| Crystal | Space group | System | lab value | Functional | Remark | Result |
|---|---|---|---|---|---|---|
| tetra-auricupride (AuCu) | - | (110) slab, 8.0 Å slab | - | GGA-PBEsol | - | calculated band gap 0.0 eV |
| SrAuSi3 | I4mm, #107 | neutral point defect Si_Au, 25-atom cell, chemical potentials of the pure elements | - | r²SCAN | doubtful | ΔEf 1.6 eV |
| ScSbSTe2 | - | point defect Ge_Sb in a sheet, Ge doping level: 14.3% | - | GGA-PBE | doubtful: the moment doesn't fit the electron count, so bands are partly filled on this k-mesh | net μ_spin per cell 0.598 Bohr magnetons; maximum site-projected spin moment 0.024 Bohr magnetons |
| stannite-type Cu2MnSnS4 | - | - | ordered moment 4.28 μB (single crystal, for Mn, 2 K, single-crystal neutron diffraction) | HSE | - | maximum site-projected spin moment 4.253 Bohr magnetons |
| ordered Sn0.5Si0.25Ge0.25O2 | Immm, #71 | - | - | GGA-PBE | - | formation energy per atom -1.8 eV/atom |
| HfPdSi(001) surface | Pnma, #62 | 3.8 Å slab | - | PET-MAD-S 1.6 (machine-learned potential) | - | surface energy per unit area 2.3 J m-2 |
| InGaTe2 | P4/mmm | neutral Ga-on-Te antisite (next to 4 Ga and 2 In), 32-atom cell, from the pure elements | - | PET-OMAD-S (machine-learned potential) | - | ΔEf 1.0 eV |
| Li2CrF6 | P42/mnm | (100) surface, 6.9 Å film | - | GGA-PBEsol | - | surface energy per unit area 0.9 J m-2 |
| ScAl2GaO6 | R3 | - | - | WC | doubtful: it includes the strain energy of another functional's geometry | energy relative to the composition-weighted average of Al3GaO6 and Sc3GaO6 in their R3 forms 30.30 meV/atom |
| BiSb3Se2Te4 | Cm, #8 | ultrathin sheet, 2-layer stack | - | PBE+D3(BJ) | - | electron affinity χ 4.4 eV |
| ordered Cd0.25Hg0.25Zn0.5S | P3m1, #156 | neutral point defect v_Hg, 32-atom cell, chemical potentials of the pure elements | - | PET-MAD-S 1.6 (machine-learned potential) | - | ΔEf 2.4 eV |
| Mo2SSe3 | Imm2 | neutral Mo vacancy (next to 4 S and 2 Se), 24-atom cell | - | DFT-LDA | doubtful: the moment doesn't fit the electron count, so bands are partly filled on this k-mesh | net μ_spin per cell 1.3 Bohr magnetons; maximum site-projected spin moment 0.251 Bohr magnetons |
| ordered Sn0.25Ge0.25Si0.5O2 | P1, #1 | - | - | GGA-PBE | - | calculated band gap 3.3 eV |
| La7RuPdTe2 | Cm | neutral La vacancy (site 1 of 7), 33-atom cell | - | r2SCAN+rVV10 | doubtful: the average over energy may be far from the value at the Fermi level itself, and can even change the other way | DOS near EF (about ±0.4 eV) 0.925 states/eV per atom |
| Na4Cl3Br | Immm | Mg substituting for Na (site 1 of 3), under -0.75% of biaxial strain in the (100) plane, 25% Mg | - | GGA-PBE | - | lattice parameter a 5.738 angstrom; unit-cell parameter b 6.060 angstrom; unit cell dimension c 11.45 angstrom; ⟨dNN⟩ (dopant site, 6-fold coordination) 2.933 angstrom; atomic volume change ΔΩ/Ω0 3.867 % |
| CoAl(11-20) surface | P-6m2, #187 | 8.1 Å slab | - | MEAM (force field) | - | surface energy per unit area 2.0 J m-2 |
| ThReB4(010) surface | Cmmm, #65 | 14.3 Å slab | - | r²SCAN | - | work function φ 3.1 eV |
| CaMnBi2(100) surface | P4/nmm, #129 | 9.0 Å slab | - | r²SCAN | not the ground state | magnetic moment 1.0 μB/atom |
| OsSbS | P21/c | (001) surface, 5.8 Å film | bulk OsSbS (P21/c): band gap 1.2 eV (powder, 300 K, handbook value) | GGA-PBE | - | calculated band gap 0.0 eV |
| FeNiB2 | Pmn21 | (100) surface, 4.6 Å film | - | PET-OMat-S (machine-learned potential) | - | surface energy per unit area 2.8 J m-2 |
| PdSeS(100) surface | Pca2_1, #29 | 5.8 Å slab | - | GGA-PBEsol | - | electron affinity χ 4.7 eV |
| ordered Mg0.5Cd0.25Zn0.25O | P4/mmm, #123 | neutral point defect v_O (next to 2 Cd and 4 Mg), 32-atom cell, chemical potentials of the pure elements | - | PBE+D4 | - | ΔEf 4.0 eV |
| 2H-MoTe2 | P6_3/mmc, #194 | - | volume 24.96 Å³/atom (diffraction) | DFT-LDA | - | average volume per atom 25 Å^3/atom |
| ordered Mg0.25Zn0.75O | Imm2, #44 | - | - | GGA-PBEsol | - | lattice parameter a 3.439 angstrom; unit-cell parameter b 8.797 angstrom; unit cell dimension c 5.946 angstrom; ρ 5.252 g/cm3; average distance from each atom to its closest neighbor 1.977 angstrom; closest atom–atom distance 1.957 angstrom |